First-principles data

[DFT-LDA] Ge2SnN4 [R3m] (remark: doubtful: it includes the strain energy of another functional's geometry): formation energy = -0.30 eV/atom
[DFT-LDA] TlAgCs2Cl2F4 [I4/mmm] (remark: doubtful: it includes the strain energy of another functional's geometry): formation energy = -1.91 eV/atom
[MACE-MPA-0 (machine-learned potential)] NbRb2CsSe3Te [Cm]: formation energy = -1.06 eV/atom
[TM] Al3CoSc3Ge2 [P-62m]: formation energy = -0.78 eV/atom
[r2SCAN+D3(BJ)-ATM] Ba2SbNbO6 [C2/m]: formation energy = -2.69 eV/atom
[r2SCAN meta-GGA] SrSi2 [R-3m]: formation energy = -0.41 eV/atom [measured: SrSi2 (I41/amd): formation enthalpy -120.9 kJ/mol (298 K, Knudsen effusion mass spectrometry and weight loss)]
[DFT-LDA] GaInPSb [R3m] (remark: doubtful: it includes the strain energy of another functional's geometry): formation energy = -0.11 eV/atom
[PET-MAD-S 1.6 (machine-learned potential)] GeS2 [Pna21]: formation energy = -0.41 eV/atom [measured: GeS2 (P21/c): formation enthalpy -125 kJ/mol (at 298 K, by fluorine bomb calorimetry)]
[PET-MAD-S 1.6+D3(BJ) (machine-learned potential)] HgCd4Te5 [R3m]: formation energy = -0.47 eV/atom
[PET-MAD-S 1.6 (machine-learned potential)] Ba4SbTe2Cl [I4/mmm]: formation energy = -2.06 eV/atom
[MACE-MPA-0 (machine-learned potential)] NiRuCaSi2 [I-4m2]: formation energy = -0.70 eV/atom
[PET-OMat-S (machine-learned potential)] NiRh5 [P-6m2]: formation energy = 0.06 eV/atom